Within LDA, UPb (I4_1/amd) is found to have a volume of 24.7 Å³ per atom. As measured, it has a volume of 27.57 Å³/atom (diffraction). Ge2Bi2Se5 (Cm) was studied in MACE-MPA-0 (machine-learned potential), where its volume equals 28.9 Å³ per atom. RbMgCuTe2 (I-4m2) was studied in PBEsol, where its formation energy equals -0.70 eV per atom. Within PBEsol, Ti3Te4 (R-3) is found to have a formation energy of -0.65 eV per atom. Sc8Co4SnSb3 (Cm) was studied in HSE06 (remark: doubtful: it includes the strain energy of another functional's geometry), where its formation energy equals -0.52 eV per atom. Hf3VSe8 (R-3m) was studied in LDA, where its spin polarisation near the Fermi level equals 55.82 %. Within r2SCAN-L, B19 TiPt (Pmma) is found to have a formation energy of -0.90 eV per atom. PtIrGeSi (Pm) (under biaxial strain of +0.75% in the (010) plane) was studied in r²SCAN, where its density of states within about 0.2 eV of the Fermi level equals 0.152 states/eV per atom, its energy relative to the unstrained cell equals 1.702 meV/atom and its mean in-plane stress, positive in tension equals 2.410 GPa.